1. Cd5ZnSe2S2Te2 (Cm): r²SCAN hole effective mass (harmonic mean over directions) 0.313 m_e, Γ-point frequency of the computational cell's topmost phonon branch 286.8 1/cm, Cd5ZnSe4Te2–Cd5ZnS4Te2 mixing energy (Cm endmembers as reference) -0.154 meV atom⁻¹
2. Cu2PS4 (I-42m): GGA-PBEsol compression modulus 47 GPa
3. As3Ga3InSb (Amm2), at a pressure of 1 GPa: HSE calculated lowest direct band-gap energy E_dir 0.763 eV
4. Sc2ZnAg (Fm-3m): rVV10 electronic DOS in a window of about ±0.2 eV centered on the Fermi energy 1.049 states/eV per atom, average Fermi velocity 3.216 10⁵ m/s
5. S5Se3Sn3Ta (Pm): rVV10 E_f -0.55 eV per atom
6. O4TiZr (Pmc21), lattice fixed to that of TiGeO4: GW (G₀W₀@r2SCAN) calculated lowest direct band-gap energy E_dir 5.389 eV [observed: unstrained O4TiZr (alloy, Pbcn): band gap = 3.65 eV (diffuse reflectance at room temperature)]
7. GeMg3O (Pm-3m): vdW-DF2 min. optical phonon freq. at Γ (imag. as negative) 126.1 1/cm
8. GaLi2Mg (Fm-3m): LDA E_f -0.24 eV per atom
9. Co2MnPd (P4mm), at a pressure of 6 GPa: GGA-PBEsol (remark: without LO-TO splitting) highest phonon wavenumber at q = 0 (without LO–TO splitting) 282 1/cm
10. CaF6Pb (Fm-3m), at a pressure of 4 GPa: r²SCAN lattice constant a 8.451 Å, ρ_calc 3.975 g/cc, average nearest-neighbor distance 2.061 Å [observed: CaF6Pb (Fm-3m) at ambient pressure: a = 8.476 Å (diffraction)]
11. rhombohedral perovskite AlLaO3: GGA-PBEsol ε(0) 27.1 [observed: static permittivity = 24 (rhombohedral perovskite, approximate value)]
12. CaO2Sr (I41/amd): r²SCAN min. optical phonon freq. at Γ (imag. as negative) 142.5 1/cm, mean high-frequency relative permittivity 3.525, long-wavelength index of refraction (isotropic average) 1.878, linear birefringence (e-ray index minus o-ray index) 0.001
13. Ga2InPSb2 (Cmc21): PET-OMAD-S (machine-learned potential) cell volume per atom 27.1 Å^3/atom
14. CaCu2GeSe4 (I-42m): r²SCAN E_f -0.73 eV per atom
15. In2Ga2AsP3 (R3m), at 2 GPa: r2SCAN0 calculated VBM–CBM gap 1.63 eV
16. Cs2NaTaTe4 (I-42m): PET-OMat-S (machine-learned potential) E_f -0.77 eV per atom
17. Rh3Sn (Pm-3m): rSCAN cell volume per atom 15.1 Å^3/atom
18. BaPdSn3 (I4mm): r2SCAN+D3(BJ)-ATM cell volume per atom 26.9 Å^3/atom
19. wurtzite CdS, +1% [1-100] uniaxial strain: GGA-PBEsol E(ε) − E(0) 0.374 meV atom⁻¹, σ_uniaxial (tensile > 0) 0.499 GPa
20. AuBrO2Sr2 (R-3m): vdW-DF2 calculated lowest direct band-gap energy E_dir 2.795 eV
21. Pt7Zn (Fm-3m): rev-vdW-DF2 cell volume per atom 15.2 Å^3/atom
22. AgF6GaRb2 (P-3m1): TASK electron effective mass 0.81 m_e
23. Al3B2Sb5 (Imm2): r2SCANh calculated VBM–CBM gap 0.94 eV
24. OSZn2 (I-42d), -3.6% biaxial strain in (100), no Poisson relaxation: BEEF-vdW E(ε) − E(0) 28.40 meV atom⁻¹, ⟨σ∥⟩ (tension positive) -8.347 GPa